Crystal, Space group, System, Method, Remark, Result, lab value
orthorhombic Co3FeGe, Cmcm, under 6 GPa pressure, hybrid DFT (HSE06), -, theoretical band gap 0.00 eV, -
trigonal Al4CuAg2Pt, P3m1, -, vdW-DF-C09, doubtful: it includes the strain energy of another functional's geometry, energy of formation -0.33 eV per atom, -
MnSi2, P4/mmm, -, DFT (r2SCAN), -, density of states within about 0.2 eV of the Fermi level 0.542 states/eV per atom; mean Fermi velocity 5.442 10⁵ m/s; shear modulus (Hill average) 108.5 GPa; Young's modulus (Hill average) 272.4 GPa; elastic constant C11 378.7 GPa; elastic constant C12 36.02 GPa, -
monoclinic Sn5Au6, C2/c, -, PET-OMat-S (machine-learned potential), -, volume 23.4 Å³ per atom, -
orthorhombic Ni6PdCo2Fe3, Pmm2, -, HSE12s, doubtful: the cell isn't fully relaxed, theoretical band gap 0.00 eV, -
Sc4PTeSeS, P2/m, -, DFT (r2SCAN), -, mean distance from the P site to its 6 nearest neighbours 2.624 Å, -
tetragonal CoIr2W, I4/mmm, UUDD spin arrangement, DFT (LDA), -, net moment 0.00 μB per atom, -
cubic GaNi2Mg, Pm-3m, -, DFT (LDA), -, density of states within about 0.4 eV of the Fermi level 0.547 states/eV per atom, -
tetragonal RhZnTi4, P4/nmm, -, DFT (r2SCAN), -, volume 15.7 Å³ per atom, -
tetragonal CoErC, P42/mmc, under uniaxial strain of -1.6% in the [100] direction, DFT (r2SCAN), -, theoretical band gap 0.00 eV, -
cubic palladium diselenide, Pa-3, -, PBEsol+DMFT, -, theoretical band gap 0.00 eV, "PdSe2 (layered pentagonal, Pbca): band gap = 0.49 eV (300 K, photoconductor spectral response)"
rhombohedral InScN2, R-3m, -, hybrid DFT (HSE06), -, theoretical smallest direct gap 3.642 eV, -
tetragonal NiCoFeMn, I-4m2, -, DFT (LDA), -, elastic constant C12 193.8 GPa; elastic constant C13 230.7 GPa; elastic constant C33 438.0 GPa; elastic constant C44 208.3 GPa; largest spin moment on one atom 1.663 μB; magnetocrystalline anisotropy (positive for an easy axis) 0.023 meV/atom, -
orthorhombic NiCoSi4, Pmmn, (100)-plane biaxial strain: -3%, WC, -, "density of states within about 0.4 eV of the Fermi level 0.198 states/eV per atom; energy relative to the unstrained cell 25.84 meV/atom; mean in-plane stress, positive in tension -11.74 GPa", -
tetragonal Zn3Cd2Se5, I-4m2, (001)-plane biaxial strain: +1.2%, hybrid DFT (HSE06), -, strain normal to the (001) plane -1.484 %, -
rhombohedral Ir6WMoGe8, R3, -, MACE-MPA-0 (machine-learned potential), without LO-TO splitting, top optical phonon 268 cm⁻¹, -